DFT results

DFT (PBE) gives Co₂GaSn (P4/mmm, no. 123) (under 3 GPa) a unit-cell parameter a of 3.014 angstrom, a unit cell dimension c of 5.999 angstrom, a calculated density of 9.336 g/cm³, an average distance from each atom to its closest neighbor of 2.576 angstrom, a distance from tin to the closest atom in its first coordination shell of 2.669 angstrom and a d_max from Sn to its first coordination shell of 3.014 angstrom.

DFT (PBE) predicts that CuPt-ordered InGaSb2 (R3m) has a unit-cell parameter a of 4.534 angstrom, a unit cell dimension c of 22.24 angstrom, a calculated density of 5.385 g/cm³, an average distance from each atom to its closest neighbor of 2.735 angstrom, a distance from antimony to the closest atom in its first coordination shell of 2.688 angstrom and a d_max from Sb to its first coordination shell of 2.857 angstrom.

PBE+U predicts that CaB₂MnO₆ (R3̄, no. 148) has a unit-cell parameter a of 4.772 angstrom and a unit cell dimension c of 15.86 angstrom.

PBE+D3(BJ) gives Cu2AsCl (P-6m2) a unit-cell parameter a of 4.078 angstrom, a unit cell dimension c of 16.32 angstrom, a calculated density of 5.031 g/cm³, an average distance from each atom to its closest neighbor of 2.311 angstrom, a distance from copper to the closest atom in its first coordination shell of 2.355 angstrom and a d_max from Cu to its first coordination shell of 2.581 angstrom.

DFT (PBEsol) gives beta-sodium disulfide (P6₃/mmc, no. 194) a unit-cell parameter a of 4.456 angstrom, a unit cell dimension c of 10.05 angstrom, a calculated density of 2.116 g/cm³, an average distance from each atom to its closest neighbor of 2.516 angstrom and a smallest separation between any sodium atom and another atom of 2.791 angstrom. Experiment gives it a = 4.494, c = 10.228 Å (β, Li2O2 type, X-ray diffraction) and a density of 2.05 g/cm³ (β, Li2O2 type).

DFT (PBEsol) gives GdNi₅ (P6/mmm, no. 191) (uniaxially strained by -1.5% along [112̄0]) a unit-cell parameter a of 4.829 angstrom, a unit cell dimension c of 3.913 angstrom, a calculated density of 9.574 g/cm³, an average distance from each atom to its closest neighbor of 2.452 angstrom, a distance from nickel to the closest atom in its first coordination shell of 2.376 angstrom and a d_max from Ni to its first coordination shell of 2.414 angstrom. Experiment gives unstrained GdNi5 (CaCu5 type, P6/mmm) a density of 9.07 g/cm³ (X-ray density from lattice constants). Experiment gives unstrained GdNi5 (P6/mmm) a = 4.914, c = 3.968 Å (powder X-ray diffraction).

PBE+U predicts that V₂CrMnO₆ (P2₁/m, no. 11) has a unit-cell parameter a of 5.125 angstrom, a unit cell dimension b of 7.603 angstrom, a unit cell dimension c of 5.331 angstrom and a β angle of the conventional unit cell of 91.20 deg.

rev-vdW-DF2 predicts that PbGeP2 (R3m) (at 1.5 GPa) has a unit-cell parameter a of 3.793 angstrom, a unit cell dimension c of 25.28 angstrom, a calculated density of 5.405 g/cm³, an average distance from each atom to its closest neighbor of 2.412 angstrom, a distance from germanium to the closest atom in its first coordination shell of 2.293 angstrom and a d_max from Ge to its first coordination shell of 2.413 angstrom.

r2SCAN meta-GGA predicts that PtCo₃Ge₂Si₂ (Pm, no. 6) (under 6 GPa) has a unit-cell parameter a of 5.256 angstrom, a unit cell dimension b of 3.226 angstrom, a unit cell dimension c of 5.969 angstrom, a calculated density of 9.407 g/cm³, an average distance from each atom to its closest neighbor of 2.300 angstrom and a distance from platinum to the closest atom in its first coordination shell of 2.411 angstrom.

DFT (PBEsol) gives rocksalt strontium telluride (Fm3̄m, no. 225) a unit-cell parameter a of 6.608 angstrom, a calculated density of 4.955 g/cm³, an average distance from each atom to its closest neighbor of 3.304 angstrom, a distance from tellurium to the closest atom in its first coordination shell of 3.304 angstrom and a d_max from Te to its first coordination shell of 3.304 angstrom. In experiments on it, a = 6.66 Å (NaCl type, 298 K) and the density is 4.83 g/cm³ (rock-salt).

r2SCAN meta-GGA gives K₃LiO₂ (Pn3̄m, no. 224) (under 16 GPa) a unit-cell parameter a of 5.647 angstrom, a calculated density of 2.881 g/cm³, an average distance from each atom to its closest neighbor of 2.445 angstrom, a distance from lithium to the closest atom in its first coordination shell of 2.445 angstrom, a d_max from Li to its first coordination shell of 2.445 angstrom and a ΔV/V0 of -21.86 %.

DFT (PBE) gives In₂GaAlSb₄ (R3m, no. 160) a unit-cell parameter a of 4.546 angstrom, a unit cell dimension c of 44.59 angstrom, a calculated density of 5.077 g/cm³, an average distance from each atom to its closest neighbor of 2.741 angstrom, a distance from antimony to the closest atom in its first coordination shell of 2.693 angstrom and a d_max from Sb to its first coordination shell of 2.871 angstrom.